Calculated properties

- UB$_{2}$ (P6/mmm, No. 191), (10-11) surface plane, 11.0 Å thick layer: PBEsol+SOC WF 3.3 eV; vs experiment: UB2 (P6/mmm): work function 3.3 eV (thermionic emission)
- Mo$_{3}$VTe$_{8}$ (P-6m2, No. 187): vdW-DF-cx (remark: doubtful: the moment doesn't fit the electron count, so bands are partly filled on this k-mesh) highest spin moment of any atom 0.924 μB
- GeP (R3m, No. 160), nanosheet, 4-layer slab: HSE06+D3(BJ) computed energy band gap 0.7 eV; vs experiment: bulk GeP (C2/m): band gap 0.9 eV
- Ti6CN2 (P42/mnm), O substituting for N, 1 in 8: DFT (PBEsol) density of electronic states g(E) within roughly 0.4 eV on either side of the Fermi level 0.538 states/eV per atom
- Ta3W2 (I4/mmm), Mo substituting for W, 1 in 10: DFT (r2SCAN) ΔE$_{sub}$ -0.2 eV
- ZrTiSn (I4/mmm, No. 139), (100) surface plane, 4.0 Å thick layer: DFT (r2SCAN) (remark: doubtful) surface energy σ 1.8 J/m^2
- CsHg$_{2}$TlTe$_{3}$Se (P1, No. 1): DFT (PBEsol) Poisson's ratio (Hill) 0.290, speed of sound (longitudinal, polycrystalline) 1.801 km s⁻¹, transverse elastic wave velocity in the polycrystal 0.979 km s⁻¹, Debye temperature from elastic wave velocities 96.86 K
- MgHg$_{3}$SeTe$_{3}$ (R3m, No. 160): DFT (PBEsol) Hill-averaged shear modulus G$_{H}$ 12.64 GPa, modulus of elasticity (Hill average) 34.44 GPa, C$_{11}$ 63.73 GPa, C$_{12}$ 34.12 GPa, C$_{13}$ 28.64 GPa, C$_{33}$ 65.78 GPa
- Ga2Al2PAs3 (Amm2), neutral As vacancy (site 1 of 2), 32-atom cell: r²SCAN0 (remark: doubtful: the run may have ended in a false, metastable or unconverged electronic or spin state) computed width of the largest electronic gap close to E$_{F}$ 0.632 eV, net μ$_{spin}$ per cell 0.000 μB, highest spin moment of any atom 0.000 μB
- double perovskite Ca$_{2}$FeOsO$_{6}$, (010) surface plane, 5.5 Å thick layer: DFT (PBEsol) (remark: doubtful) surface energy σ 1.2 J/m^2
- VW$_{2}$Cr$_{3}$ (P4/mmm, No. 123): r²SCAN+rVV10 (remark: doubtful: it includes the strain energy of another functional's geometry) heat of formation 0.1 eV atom⁻¹
- ZnVAlO$_{4}$ (Imma, No. 74): PBEsol+DMFT maximum dynamically screened moment of a d shell in the paramagnetic state 1.964 μB, largest instantaneous d-shell magnetic moment 2.158 μB